Calculated properties

| compound | symmetry | case | experiment | functional | average volume per atom [Å³/atom] |
|---|---|---|---|---|---|
| GaAl3N4 | Cm | -0.5% biaxial strain in the (001) plane | - | PBEsol | 11 |
| Pb2SrTi3O9 | Cmmm | at a pressure of 4 GPa | - | r2SCAN | 12 |
| MnGa4 | Im-3m | - | - | PET-OMat-S (machine-learned potential) | 18 |
| Au3Ag3Sb2 | Pmm2 | - | - | PBEsol | 19 |
| TaSiAs | P4/nmm | - | volume 16.03 Å³/atom (diffraction) | LDA | 16 |
| Nb4Se3 | R-3m | - | - | PBE | 19 |
| CdZn5O6 | P3m1 | under biaxial strain of -1.5% in the (0001) plane | - | PBE | 13 |
| bcc Fe | Im-3m | - | volume 11.70 Å³/atom (8 K, diffraction) | LDA | 11 |